Computed values

r²SCAN+D3(BJ) run on 1T-NbSe2 finished: atomic volume = 22 Å³/atom; vs lab value: NbSe2 (P-6m2): volume 22.24 Å³/atom (diffraction)
DFT (PBEsol) run on Ag2Al2STe3 (No. 5) finished: atomic volume = 27 Å³/atom
r2SCAN meta-GGA run on Ca3NiAl3Si2 (P-62m) finished: atomic volume = 20 Å³/atom
DFT (PBEsol) run on MnAu6Cd2 (No. 12) (remark: not the ground state) finished: atomic volume = 17 Å³/atom
PET-OMAD-S (machine-learned potential) run on Ru4Sb3AsS4 (P1) finished: atomic volume = 18 Å³/atom
r2SCAN meta-GGA run on PdSi (P4/nmm) finished: atomic volume = 14 Å³/atom; vs lab value: PdSi (Pnma): volume 14.51 Å³/atom (diffraction)
DFT (PBEsol) run on SmCoSb2 (No. 129) finished: atomic volume = 22 Å³/atom
r2SCAN meta-GGA run on Pt2CuAl (No. 139) finished: atomic volume = 14 Å³/atom
DFT (PBEsol) run on SrMgAg2In2 (P-3m1) finished: atomic volume = 24 Å³/atom
r2SCAN meta-GGA run on WMo2Cr (No. 216) finished: atomic volume = 15 Å³/atom
r2SCAN meta-GGA run on celestine (SrSO4) (No. 62) finished: atomic volume = 13 Å³/atom; vs lab value: volume 12.83 Å³/atom (diffraction)
r2SCAN meta-GGA run on CaIr2SiGe (No. 129) finished: atomic volume = 17 Å³/atom
DFT (PBEsol) run on TaMo (No. 47) finished: atomic volume = 16 Å³/atom
PET-OMat-S (machine-learned potential) run on Ti4Ru2Ir (No. 2) finished: atomic volume = 15 Å³/atom
MACE-MPA-0 (machine-learned potential) run on reidite (ZrSiO4) (No. 88) finished: atomic volume = 10 Å³/atom; vs lab value: volume 10.09 Å³/atom (diffraction)
MACE-MPA-0 (machine-learned potential) run on LiCd2GaSe2S2 (No. 42) finished: atomic volume = 25 Å³/atom
r2SCAN meta-GGA run on Pd4Pt4Sn (No. 139) finished: atomic volume = 16 Å³/atom
r2SCAN meta-GGA run on KV2Br6 (P-31m) finished: atomic volume = 31 Å³/atom
SevenNet-0 (machine-learned potential) run on Pd2AuCu4 (No. 63) (remark: doubtful: it relaxed to a cell whose proportions differ from the given one's by over 8%) finished: atomic volume = 14 Å³/atom
SevenNet-l3i5 (machine-learned potential) run on CoNi3B4 (No. 8) finished: atomic volume = 8 Å³/atom
PET-MAD-S 1.6 (machine-learned potential) run on Pd4AsN7 (No. 146) finished: atomic volume = 12 Å³/atom
r2SCAN meta-GGA run on Ag2HgGeS3Se (No. 8) finished: atomic volume = 24 Å³/atom
DFT (PBEsol) run on NaAg3Al2B2S8 (C2) finished: atomic volume = 18 Å³/atom
r2SCAN meta-GGA run on Nb3Ru4Cu (No. 139) finished: atomic volume = 15 Å³/atom